BaSrSc₂F₁₀ [C2] by sX-LDA => calculated smallest direct gap 9.102 eV
CuGaSi₂O₆ [R3], +2% biaxial strain parallel to (0001), zero out-of-plane strain by DFT-PBEsol (remark: doubtful: the gap is so narrow that the bands may be crossed or inverted) => calculated smallest direct gap 0.329 eV
HgSb₂SeSCl₂ [Cm], -1% (100) biaxial strain by GW (G0W0@HSE06) => calculated smallest direct gap 2.442 eV
ScAgV₂O₇ [C2], -2.4% [100] uniaxial strain by MN12-SX => calculated smallest direct gap 3.609 eV
Ge₄Zn₂O₄Br₃Cl [P1], pressurized to 2 GPa by r²SCAN+rVV10 => calculated smallest direct gap 2.581 eV
NaInBiH [P6₃mc] by TPSSh => calculated smallest direct gap 0.481 eV
KTlCl₄ [I4₁/a], +4.5% (100) biaxial strain by evGW@r²SCAN => calculated smallest direct gap 6.077 eV
CH₂ClI [Pna2₁], +0.5% (001) biaxial strain by r²SCAN+D3(BJ) => calculated smallest direct gap 3.797 eV
C₃H₂₀N₄S₁₀ [Fmm2] by DD-r²SCANH => calculated smallest direct gap 3.632 eV
BaAl₄O₇ [C2/c], +3.6% [001] uniaxial strain by DD-r²SCANH => calculated smallest direct gap 7.504 eV
Kr [P6₃/mmc], pressurized to 8 GPa by MS-B86bl => calculated smallest direct gap 8.983 eV [lab value: Kr (Fm-3m) at ambient pressure: optical gap = 10.17 eV (n=1 exciton in vacuum-ultraviolet absorption)]
tetragonal zircon BiVO₄ by DD-r²SCANH => calculated smallest direct gap 4.238 eV
delafossite CuInO₂ [R3̄m], +1.5% shear, axes [11̄00] and [112̄0] by hybrid DFT (HSE06) => calculated smallest direct gap 2.639 eV, energy relative to the unstrained cell 0.547 meV/atom, shear stress 0.852 GPa
Ag₂GeSSe₂ [Cmc2₁], -1.2% (001) biaxial strain by DFT (r2SCAN) => calculated smallest direct gap 0.658 eV
NaAg₃HfTe₄ [P4̄3m], +0.8% [001] uniaxial strain by DFT (LDA) => calculated smallest direct gap 2.014 eV
InGaMgO₄ [R3m], +1.6% biaxial strain parallel to (0001), zero out-of-plane strain by DFT-PBEsol => calculated smallest direct gap 2.028 eV